Calculated properties

orthorhombic CaPbZr2O6 (Amm2) was studied in SevenNet-0 (machine-learned potential), where its volume equals 14.5 Å³/atom.

orthorhombic In2GaAlSb4 (Pmm2) was studied in DFT (LDA), where its volume equals 30.8 Å³/atom.

Within DFT-PBE, HfZr2Ti2N5 (C2/m) is found to have a volume of 11.1 Å³/atom.

orthorhombic BaCa2Ti3O9 (Cmmm) ((100) biaxial strain, ε = +1%) was studied in rigid-ion Morse (force field), where its volume equals 12.0 Å³/atom.

When unstrained FeCO3 (R-3c) is measured, the volume is 9.75 Å³/atom (diffraction). calcite-type iron(II) carbonate ((0001) biaxial strain, ε = +1.6%) was studied in DFT-PBEsol, where its volume equals 9.5 Å³/atom.

rhombohedral ScBN2 (R32) (at 12 GPa) was studied in rev-vdW-DF2, where its volume equals 10.2 Å³/atom.

When unstrained LuOI (P4/nmm) is measured, the volume is 22.80 Å³/atom (293 K, diffraction). Within PBE+D3(BJ), tetragonal LuOI (lutetium oxide iodide) (P4/nmm) ((001) biaxial strain, ε = +2%) is found to have a volume of 23.0 Å³/atom.

orthorhombic Pb2HfTiO6 (Pmm2) ((100) biaxial strain, ε = -1.2%) was studied in DFT-PBE, where its volume equals 13.8 Å³/atom.